Simulation summary

Formula, Symmetry, Functional, Cell volume per atom [Å³/atom], experiment
CsTlTaCl₆, P3m1, DFT-LDA, 25.4, -
ZrTaAu8, Cmmm, rev-vdW-DF2, 17.9, -
CaPtH₄, Immm, PET-OMat-S+D3(BJ) (machine-learned potential), 10.3, -
PbSn2Te3, Immm, GGA-PBEsol, 31.9, -
MgZn₄Se₄Te, Cm, GGA-PBEsol, 24.2, -
MgTa₂S₄, Pnnm, PET-MAD-S 1.6+D3(BJ) (machine-learned potential), 17.7, -
PdCuSn, P4/nmm, GGA-PBEsol, 16.4, -
MgCd₃Zn₂Se₆, Cm, r²SCAN, 26.3, -
Lu2Cu2O5, C2/m, r²SCAN, 11.7, Lu2Cu2O5 (Pna21): volume 12.50 Å³/atom (diffraction)
In₃Ga₃N₅As, Cm, PET-OMat-S (machine-learned potential), 15.6, -
Hf₂NiP, P2₁/m, MACE-MPA-0 (machine-learned potential), 16.1, -
Rb₂Al₂As₂O, P1̄, HSE, 24.4, -
Cd₂ZnS₂Te, Imm2, PET-MAD-S 1.6+D3(BJ) (machine-learned potential), 25.9, -
TiGe₂, P6₂22, r²SCAN, 15.8, TiGe2 (Fddd): volume 15.97 Å³/atom (diffraction)
BaAlGeF, P4/nmm, r²SCAN, 22.1, -
CsH₂PO₄, Fdd2, r²SCAN, 14.7, CsH2PO4 (P21/m): volume 14.67 Å³/atom (diffraction)
CuAgTlAlS₄, I4̄, r²SCAN, 21.7, -
BaMg₂AsBi, Cm, GGA-PBEsol, 29.8, -
SrNiSi₂, R3̄m, MACE-MPA-0 (machine-learned potential), 19.1, -
LaCoPdSb₂, P4/nmm, r²SCAN, 21.0, -
Lu4AlGa3C4, Cm, r²SCAN, 15.1, -
RuRh₂, I4/mmm, r2SCAN+SOC, 13.7, -
Mg₂MnI₄Br₂, C2/m, rVV10, 32.1, -
ZrIrSn, Pnma, r²SCAN, 19.7, ZrIrSn (P-62m): volume 18.88 Å³/atom (diffraction)